Simulation summary

L12-ordered Fe$_{3}$Pt was studied in GGA-PBE, where its density of states within about 0.2 eV of the Fermi level equals 1.109 states/eV per atom, its mean Fermi velocity equals 2.890 10⁵ m/s, its spin polarisation near the Fermi level equals -63.85 % and its largest spin moment on one atom equals 2.730 μB. Experiment gives it an ordered moment of 2.7 μB (for Fe).
Within r²SCAN, a 2D slab of Mo$_{2}$Zr$_{2}$Se$_{3}$Te$_{5}$ is found to have a density of states within about 0.2 eV of the Fermi level of 0.594 states/eV per atom.
D022 TaAl3 (I4/mmm) was studied in optB88-vdW, where its density of states within about 0.2 eV of the Fermi level equals 0.156 states/eV per atom and its mean Fermi velocity equals 3.408 10⁵ m/s.
Within LAK, W$_{2}$MoSi$_{6}$ (C2/m) (remark: doubtful) is found to have a density of states within about 0.2 eV of the Fermi level of 0.064 states/eV per atom.
Ge$_{2}$SiC (P$\bar{4}$m2) ((100) biaxial strain, ε = +1%) was studied in PBEsol+D3(BJ), where its density of states within about 0.2 eV of the Fermi level equals 0.063 states/eV per atom.
Within GGA-PBE, NiCoIn (P6$_{3}$/mmc) (at 4 GPa) is found to have a density of states within about 0.2 eV of the Fermi level of 1.210 states/eV per atom and a spin polarisation near the Fermi level of -45.62 %.
Within rSCAN, LaPd$_{5}$ (P6/mmm) is found to have a density of states within about 0.2 eV of the Fermi level of 0.793 states/eV per atom.
RhO2 (P42/mnm) was studied in GGA-PBEsol, where its density of states within about 0.2 eV of the Fermi level equals 0.593 states/eV per atom.
Within GGA-PBEsol, Sr$_{2}$MnFeO$_{6}$ (P4/mmm) (shear strain of +2.25% between the [110] and [001] directions) is found to have a density of states within about 0.2 eV of the Fermi level of 0.275 states/eV per atom, a spin polarisation near the Fermi level of 32.14 %, a largest spin moment on one atom of 2.791 μB, an energy relative to the unstrained cell of 1.940 meV/atom and a shear stress of 2.538 GPa.
RuNiSi$_{4}$ (R$\bar{3}$m) was studied in SCAN, where its density of states within about 0.2 eV of the Fermi level equals 0.325 states/eV per atom.
Within r²SCAN, Mg2Ni3Ga (R-3m) (+4.5% uniaxial strain along [1-100]) is found to have a density of states within about 0.2 eV of the Fermi level of 0.435 states/eV per atom.
Within LDA, NbW$_{5}$ (Cmmm) is found to have a density of states within about 0.2 eV of the Fermi level of 0.396 states/eV per atom.
Within GGA-PBEsol, RuCoSi$_{2}$ (P4/mmm) (under biaxial strain of +3% in the (001) plane, other dimensions fixed) is found to have a density of states within about 0.2 eV of the Fermi level of 0.488 states/eV per atom, an energy relative to the unstrained cell of 35.25 meV/atom and a mean in-plane stress, positive in tension of 15.43 GPa.
Within GGA-PBEsol, copper disulfide (Pnnm) is found to have a density of states within about 0.2 eV of the Fermi level of 0.437 states/eV per atom.
Within SCAN, CaF2-type nickel disilicide is found to have a density of states within about 0.2 eV of the Fermi level of 0.275 states/eV per atom and a mean Fermi velocity of 6.647 10⁵ m/s.
Nb$_{4}$CN$_{3}$ (P3m1) ((0001) biaxial strain, ε = -1.5%) was studied in GGA-PBE, where its density of states within about 0.2 eV of the Fermi level equals 0.357 states/eV per atom, its energy relative to the unstrained cell equals 5.503 meV/atom and its mean in-plane stress, positive in tension equals -4.514 GPa.
Within GGA-PBE, Sr$_{2}$ZrRuO$_{6}$ (C2/m) is found to have a density of states within about 0.2 eV of the Fermi level of 0.273 states/eV per atom, a spin polarisation near the Fermi level of -98.95 % and a largest spin moment on one atom of 1.409 μB.
Within GGA-PBEsol, Si$_{5}$Ge$_{2}$Sn$_{3}$ (R3m) ((0001) biaxial strain, ε = -4.5%) is found to have a density of states within about 0.2 eV of the Fermi level of 0.302 states/eV per atom and a mean in-plane stress, positive in tension of -4.204 GPa.
zinc silicon nitride (P$\bar{6}$m2) (at 6 GPa) was studied in PBE+D4, where its density of states within about 0.2 eV of the Fermi level equals 0.259 states/eV per atom and its mean Fermi velocity equals 5.320 10⁵ m/s.
ReSSe (P6$_{3}$mc) was studied in PBE+D3(BJ), where its density of states within about 0.2 eV of the Fermi level equals 0.719 states/eV per atom.
Ag$_{3}$Pd$_{3}$Sn$_{2}$ (Pm) was studied in revPBE, where its density of states within about 0.2 eV of the Fermi level equals 0.343 states/eV per atom.
Within GGA-PBEsol, TaNbC$_{2}$ (P4/mmm) is found to have a density of states within about 0.2 eV of the Fermi level of 0.329 states/eV per atom.
NiFe (P$\bar{6}$m2) (uniaxial strain ε = -2.4% along [1$\bar{1}$00]) was studied in GGA-PBE, where its density of states within about 0.2 eV of the Fermi level equals 0.904 states/eV per atom, its mean Fermi velocity equals 3.243 10⁵ m/s, its spin polarisation near the Fermi level equals -55.74 %, its largest spin moment on one atom equals 2.483 μB, its energy relative to the unstrained cell equals 3.919 meV/atom and its uniaxial stress, positive in tension equals -4.116 GPa. In the lab, unstrained NiFe (alloy, Fm-3m) shows an ordered moment of 2.6 μB (for Fe, neutron diffuse scattering).
Within GGA-PBE, PbGe$_{2}$SnTe$_{5}$ (P3m1) ((0001) biaxial strain, ε = +2%) is found to have a density of states within about 0.2 eV of the Fermi level of 0.474 states/eV per atom.
Within r2SCAN+SOC, W$_{7}$Mo (P$\bar{4}$m2) (remark: doubtful) is found to have a density of states within about 0.2 eV of the Fermi level of 0.333 states/eV per atom.
HfSnP$_{2}$I$_{2}$ (Pm) ((100) biaxial strain, ε = -3%) was studied in PBE+D3(BJ), where its density of states within about 0.2 eV of the Fermi level equals 0.317 states/eV per atom, its energy relative to the unstrained cell equals 12.62 meV/atom and its mean in-plane stress, positive in tension equals -2.541 GPa.
Within r²SCAN, Cu$_{2}$MnSn (Cmcm) ((100) biaxial strain, ε = -2.25%) is found to have a density of states within about 0.2 eV of the Fermi level of 0.396 states/eV per atom, a spin polarisation near the Fermi level of -31.98 %, a largest spin moment on one atom of 3.861 μB, an energy relative to the unstrained cell of 8.897 meV/atom and a mean in-plane stress, positive in tension of -4.038 GPa. Experiment gives unstrained Cu2MnSn (Heusler, Fm-3m) an ordered moment of 4.1 μB (for Mn).
Within GGA-PBE, ZrNbCN (R3m) is found to have a density of states within about 0.2 eV of the Fermi level of 0.342 states/eV per atom and a mean Fermi velocity of 6.541 10⁵ m/s.
HfZrN$_{2}$ (P4/mmm) was studied in WC, where its density of states within about 0.2 eV of the Fermi level equals 0.307 states/eV per atom and its mean Fermi velocity equals 10.13 10⁵ m/s.
Within PW91, CdMg$_{2}$Sb$_{2}$ (P$\bar{3}$m1) is found to have a density of states within about 0.2 eV of the Fermi level of 0.188 states/eV per atom, a shear modulus (Hill average) of 5.64 GPa, a Young's modulus (Hill average) of 16.20 GPa, an elastic constant C11 of 58.33 GPa, an elastic constant C12 of 44.25 GPa and an elastic constant C13 of 26.18 GPa.
Within TPSS, Ta$_{2}$CrC$_{3}$ (Immm) is found to have a density of states within about 0.2 eV of the Fermi level of 0.267 states/eV per atom, a spin polarisation near the Fermi level of -0.69 % and a largest spin moment on one atom of 2.202 μB.
Within GGA-PBEsol, BaTi2HfO6 (R32) (at 6 GPa) is found to have a density of states within about 0.2 eV of the Fermi level of 0.442 states/eV per atom, a spin polarisation near the Fermi level of 25.72 % and a largest spin moment on one atom of 0.481 μB.